DFT results

PET-MAD-S 1.6 (machine-learned potential) run on Cs2SiSe4 (C2/m) finished: atomic volume = 36.4 Å³ per atom; vs experiment: volume = 35.12 Å³/atom (298 K, diffraction)
PBE+D3(BJ) run on Ni3TeP3Cl3 (R3), +1.6% uniaxial strain along [0001] finished: atomic volume = 19.8 Å³ per atom
r2SCAN+rVV10 run on gray selenium finished: atomic volume = 26.8 Å³ per atom; vs experiment: volume = 27.26 Å³/atom (diffraction)
r2SCAN+D3(BJ) run on Cd2TiSiO6 (Fm-3m) finished: atomic volume = 10.1 Å³ per atom
GGA-PBEsol run on α-iron finished: atomic volume = 10.8 Å³ per atom; vs experiment: volume = 11.76 Å³/atom (298 K, diffraction)
GGA-PBEsol run on IrTiHf2Si4 (Pm), uniaxial strain ∥ [010]: -1.5% finished: atomic volume = 15.3 Å³ per atom
GGA-PBEsol run on Li4Au2SiSn (R3m) finished: atomic volume = 15.1 Å³ per atom
GGA-PBEsol run on SnGeS3Se (P1), +3% (001) biaxial strain finished: atomic volume = 26.9 Å³ per atom